As2Se3 in C2/m, F on Se's site, site 4i at 0.27 0 0.33 / r2SCAN+rVV10 with HSE06 band edges / emission width at 300 K (electron capture at charge 0): 0.36 eV
monoclinic IGZO in #10, defect pair of a N substitutional on O and the Ga vacancy, atomically ordered alloy / HSE (remark: the host may rearrange around N_O–v_Ga(+1); the host may rearrange around N_O–v_Ga(0)) / transition level above valence band (+1/0): 2.35 eV / transition level below conduction band (+1/0): 0.64 eV
tetragonal distrontium iridium tetroxide in #139 / r²SCAN / site moments (Ir): 0.42 μB; vs measured: Sr2IrO4 (tetragonal layered perovskite, I41/acd): ordered moment = 0.208 μB (single crystal, for Ir, 4 K, single-crystal neutron diffraction)
monoclinic K₆Si₂O₇ in #14, Si vacancy, at the allowed chemical potentials that minimize its formation energy / r2SCAN with HSE06 band edges / formation energy with Fermi level at valence band top (charge +2): 1.49 eV / formation energy with Fermi level at valence band top (charge +1): 1.53 eV / formation energy with Fermi level at valence band top (charge 0): 2.97 eV / formation energy with Fermi level at valence band top (charge -1): 5.98 eV / formation energy with Fermi level at valence band top (charge -2): 9.37 eV / formation energy with Fermi level at valence band top (charge -3): 13.68 eV
triclinic Sr₃Ge₂B₆O₁₆ in #2, N substitutional on O, Wyckoff site 2i, x = 0.29, y = 0.96, z = 0.69 / r2SCAN with HSE06 band edges / zero phonon line (electron capture at charge 0): 4.14 eV / relaxation energy (electron capture at charge 0): 1.25 eV / mean phonon energy (electron capture at charge 0): 87 meV / classical barrier to nonradiative capture (electron capture at charge 0): 1.66 eV / emission peak if radiative (electron capture at charge 0): 2.89 eV / emission width at 300 K (electron capture at charge 0): 0.80 eV
Ca5Zn3 in I4/mcm, (101) surface, ending in Ca over Zn / r²SCAN / work function: 2.82 eV
CdAlAsSe in R3m, Si on Al's site, in the growth that favours it most / r2SCAN+rVV10 with HSE06 band edges / formation energy with Fermi level at valence band top (charge +1): -0.59 eV / formation energy with Fermi level at valence band top (charge 0): 1.40 eV / formation energy with Fermi level at valence band top (charge -1): 3.61 eV
orthorhombic LaIrIn₂(100) surface in #63, top layer LaIrIn₂, then LaIrIn₂ / r²SCAN / outer atoms move out from slab middle (La): -0.05 Å / outer atoms move out from slab middle (Ir): -0.21 Å / outer atoms move out from slab middle (In): 0.09 Å
CaₓSr₁₋ₓV₄O₉ (x = 0.125) in #85, configurationally random alloy / r2SCAN+U / volume: 13.1 Å³/atom
tetragonal Cu₂MgO₄ in #88, Cr substitutional on Mg / r2SCAN with HSE06 band edges (remark: further charges may be stable) / unpaired electrons (charge +2): 2 / unpaired electrons (charge +1): 3
cubic lanthana, H in an interstitial position, at the allowed chemical potentials that minimize its formation energy / r2SCAN with HSE06 band edges (remark: further charges may be stable) / formation energy with Fermi level in mid gap: 0.55 eV
monoclinic Ca₅SeS₄ in #12, La substitutional on Ca, 2a site (0, 0, 0), most favorable growth conditions for the defect / r2SCAN with HSE06 band edges / formation energy with Fermi level at valence band top (charge +1): -2.37 eV / formation energy with Fermi level at valence band top (charge 0): 0.82 eV
wurtzite GaN in P63mc, vacancy of N next to interstitial H / HSE (remark: the atom fills the vacancy) / net spin moment (charge +2): 0 μB
monoclinic lithium orthoantimonate in #13, Li vacancy, crystallographic site 2f, (x, y, z) = (0.5, 0.89, 0.25) / r2SCAN with HSE06 band edges (remark: further charges may be stable) / transition level above valence band (0/-1): 1.67 eV / transition level below conduction band (0/-1): 3.48 eV
SrIn2NpCl8 in P2/m / r2SCAN+rVV10 / site moments (In): -0.15 μB / site moments (Np): 3.62 μB
monoclinic Rb₂(OH)Br in #11, F substitutional on O / HSE / transition level above valence band (+1/-1): 3.86 eV / transition level below conduction band (+1/-1): 1.19 eV
stannite Cu₂CdSiTe₄(001) surface, top layer a half layer of Cu, then 2 Te, from the bulk band edges / HSE / electron affinity: 3.64 eV
4H-silicon carbide, defect pair of a C-on-Si antisite and N in an interstitial position / HSE (remark: C_Si–N_i(0) can rearrange into a lower defect; C_Si–N_i(-1) can rearrange into a lower defect; C_Si–N_i can rearrange into a lower defect) / transition level above valence band (0/-1): 2.10 eV / transition level below conduction band (0/-1): 1.04 eV
Mg2In2Se5 in P-3m1, In vacancy / r2SCAN+rVV10 with HSE06 band edges (remark: further charges may be stable) / transition level above valence band (+1/-1): 0.52 eV / transition level below conduction band (+1/-1): 0.92 eV / transition level above valence band (-1/-3): 1.17 eV / transition level below conduction band (-1/-3): 0.28 eV
monoclinic Ba₂CaAl₂P₄ in #12, Si substitutional on Al / HSE / transition level above valence band (+1/0): 1.00 eV / transition level below conduction band (+1/0): 0.02 eV
K2NiF4-type barium orthostannate, Ba vacancy (V(Ba)) diffusion, ion charge: 2, path: the easiest / r2SCAN on a learned potential's paths / migration barrier: 1.79 eV
LiGdCl4 in I41/a, (001) surface, ending in 2 Cl over LiGd, from the bulk band edges / r²SCAN / ionization energy: 8.35 eV
zincblende magnesium selenide, Se self-interstitial / r2SCAN+rVV10 with HSE06 band edges / unpaired electrons (charge +2): 0.00 / unpaired electrons (charge +1): 1 / unpaired electrons (charge 0): 0.00 / unpaired electrons (charge -2): 0.00
Heusler Pd₂HfSn(100) surface, top layer a half layer of Pd, then HfSn / r²SCAN / tensile surface stress averaged over directions: 2.2 N/m
LiEu4B3N6 in Im-3m, neutral Eu vacancy, Eu-rich / r²SCAN / defect formation energy: 1.74 eV
Rb2TbYO4 in P-3m1, Rb on Tb's site / r2SCAN with HSE06 band edges (remark: further charges may be stable; 4f levels left out) / transition level above valence band (-1/-2): 1.93 eV / transition level below conduction band (-1/-2): 3.38 eV
orthorhombic SrPtIn₄(010) surface in #63, top layer a half layer of In, then In / r²SCAN / outer atoms move out from slab middle (In): -0.22 Å
monoclinic indium niobate in #12, In-on-Nb antisite / HSE / transition level above valence band (-1/-2): 2.14 eV / transition level below conduction band (-1/-2): 2.91 eV
trigonal SrBiTaO₆(10-12) surface in #163, top layer 2 O, then O, from the bulk band edges / HSE / electron affinity: 5.23 eV
orthorhombic Ge₂SeS(110) surface in #26, top layer SeS, then Ge / r2SCAN+rVV10 / filled surface states above valence top: 0.18 eV / tensile surface stress averaged over directions: 0.1 N/m
orthorhombic Mg₂NiO₄(110) surface in #74, top layer a half layer of Mg, then MgNiO₄, from the bulk band edges / r2SCAN+U / ionization energy: 5.57 eV
ThSiSe in I4/mmm, (103) surface, ending in half a plane of Si over Se / r²SCAN / work function: 4.31 eV